First-principles data

Task: estimate the GGA-PBEsol result for Sc₆Zr₃SO₂ (No. 12).
Answer: volume 18.4 Å^3/atom

Task: estimate the HISS+SOC result for V₅Au (No. 10).
Answer: volume 13.5 Å^3/atom

Task: estimate the rSCAN result for Al₂S₃ (No. 167).
Answer: volume 17.1 Å^3/atom

Task: estimate the GGA-PBEsol result for Fe2PdAl2B2 (Cmmm).
Answer: volume 10.4 Å^3/atom

Task: estimate the rVV10 result for OsO₂Cl₂ (No. 139).
Answer: volume 19.2 Å^3/atom

Task: estimate the r²SCAN+SOC result for CaRhSn2 (Cmcm).
Answer: volume 22.2 Å^3/atom

Task: estimate the PET-OMat-S (machine-learned potential) result for BaCoRhGe₂ (No. 119).
Answer: volume 21.2 Å^3/atom

Task: estimate the GGA-PBEsol result for Sc₄Ti₂Zn₇ (No. 160).
Answer: volume 16.7 Å^3/atom

Q: What does MACE-MPA-0+D3(BJ) (machine-learned potential) give for In₃GaTe₃S (No. 8)?
A: The volume is 31.8 Å^3/atom.

Q: What does GGA-PBEsol give for MgLa₂O₄ (No. 64)?
A: The volume is 13.5 Å^3/atom.

As measured, Ta2AgF12 (P-1) has a volume of 14.84 Å³/atom (diffraction).
Task: estimate the LDA result for Ta₂AgF₁₂ (No. 2).
Answer: volume 12.9 Å^3/atom

Task: estimate the HSE06 result for Ta₂Nb₂W₅ (No. 71).
Answer: volume 16.6 Å^3/atom

Q: What does r²SCAN give for Rb2TiBrCl5 (I4mm)?
A: The volume is 28.6 Å^3/atom.

Q: What does GGA-PBEsol give for Sc₄Ni₂GaGe₄ (No. 12)?
A: The volume is 16.3 Å^3/atom.

Q: What does r²SCAN+D3(BJ) give for InSb₃STe₅ (No. 8)?
A: The volume is 31.2 Å^3/atom.

Q: What does HSE06 give for Li2AgAsS4 (I-42m)?
A: The volume is 21.0 Å^3/atom.

Q: What does GGA-PBEsol give for Er₃GaO (No. 221)?
A: The volume is 20.1 Å^3/atom.

Q: What does r²SCAN give for Ag4Tl4S6TeSe (P1)?
A: The volume is 27.1 Å^3/atom.

Q: What does r²SCAN give for FeAlGe (No. 129)?
A: The volume is 14.1 Å^3/atom.

Q: What does r²SCAN+rVV10 give for Ta5MoC5 (P1)?
A: The volume is 11.8 Å^3/atom.

Q: What does GGA-PBEsol give for B4PAsBiSb (Pm)?
A: The volume is 15.7 Å^3/atom.

Q: What does SOGGA11 give for Zr2Au2In (P42/mnm)?
A: The volume is 20.6 Å^3/atom.

Task: estimate the HSE06 result for Pb3CdS4 (Imm2).
Answer: volume 26.1 Å^3/atom

Task: estimate the MACE-MPA-0+D3(BJ) (machine-learned potential) result for HfPt₃S₈ (No. 12).
Answer: volume 19.3 Å^3/atom